Calculated properties

compound, symmetry, system, theory, remark, mean atomic volume [Å3/atom], measured
LaPd4Ga, "Cmmm, orthorhombic", -, r2SCAN, -, 18.2, -
Ti2VSSe5, "P3m1, trigonal", -, r2SCAN+D3(BJ), -, 20.8, -
Rh6FeIr, "P-3m1, trigonal", -, PBEsol, -, 13.4, -
Ag2CdSiSeTe3, "Cm, monoclinic", P1 atomic arrangement with 50% mixed pairs, r2SCAN, -, 30.0, -
CuZnGa2, Cmcm, -2% biaxial strain in the (010) plane, PBEsol, -, 14.8, -
Zr5TeS3, "Cm, monoclinic", -, r2SCAN, -, 21.6, -
Nb3Au2, "I4/mmm, tetragonal", uniaxial [001] strain of +1.5%, r2SCAN, -, 17.8, unstrained Nb3Au2 (I4/mmm): volume 17.34 Å³/atom (diffraction)
RbHg4Bi3, P4/mmm, -, r2SCAN, -, 33.1, -
BiNi8CuSn2, "P3m1, trigonal", -, PBEsol, -, 12.9, -
CoPt3Ni2Si3, "Imm2, orthorhombic", uniaxial [001] strain of +1%, HISS, -, 13.1, -
HfTaV2C4, "C2/m, monoclinic", uniaxial [100] strain of +1.5%, PET-MAD-S 1.6 (machine-learned potential), -, 10.4, -
Na2Cd2GeSn, "P-6m2, hexagonal", -, r2SCAN, -, 23.6, -
UIr3B2, "P6/mmm, hexagonal", -, PBEsol, -, 13.2, volume 13.24 Å³/atom (diffraction)
IrNi5, "P-62m, hexagonal", 16 GPa, HSEsol, doubtful: the cell isn't fully relaxed, 10.6, -
MoTi4N5, "I4/mmm, tetragonal", -, r2SCAN, -, 9.6, -
YSc2GaN4, "Cm, monoclinic", -, PBEsol, -, 11.7, -
VTaGe, "I4/mmm, tetragonal", -, r2SCAN, -, 16.2, -
V2WSi6, "C222, orthorhombic", uniaxial [001] strain of -1%, MACE-MPA-0 (machine-learned potential), -, 12.8, -
V10Ru, "C2/m, monoclinic", -2% biaxial strain parallel to (001), HSE06, -, 12.9, -
Au2Al2GeO6, "C2/m, monoclinic", -, SevenNet-l3i5 (machine-learned potential), -, 12.5, -
MoCl3, "Pm-3m, cubic", 1 GPa, SCAN, -, 26.6, MoCl3 (C2/c) at ambient pressure: volume 22.32 Å³/atom (diffraction)
Sr2CaGa2As4, "C2/m, monoclinic", -1.2% biaxial strain parallel to (001), PBEsol, -, 24.2, -
CdIn2O4, "P-42m, tetragonal", -, WC, -, 17.3, CdIn2O4 (Fd-3m): volume 13.75 Å³/atom (diffraction)
tetragonal CaTiO3, I4/mcm, +1.6% uniaxial strain along [100], rigid-ion Morse (force field), -, 11.4, "unstrained CaTiO3 (I4/mcm): volume 11.76 Å³/atom (298 K, diffraction)"
CaYB2O6, "R-3, rhombohedral", -, BLYP, -, 12.9, -
AlInGa2PSb3, P1, -, PET-MAD-S 1.6 (machine-learned potential), -, 28.2, -
TiPtSi2, "Pmmm, orthorhombic", uniaxial [010] strain of -1%, PBEsol, -, 13.9, -
BiSb7O12, "P1, triclinic", -, r2SCAN+D3(BJ), doubtful: it relaxed to a cell whose proportions differ from the given one's by over 8%, 16.5, -
V2MoTe6, "C2/m, monoclinic", uniaxial [100] strain of +1.5%, HSE06+D3(BJ), -, 22.8, -
SnPt3S8, C2/m, +2.4% biaxial strain in the (100) plane, rev-vdW-DF2, -, 19.5, -
Mg2Pt2ZnIn, "P-4m2, tetragonal", 2 GPa, r2SCAN+D3(BJ)-ATM, -, 19.2, -
CaPt2AlSn, "P4/nmm, tetragonal", -, PBEsol, -, 19.9, -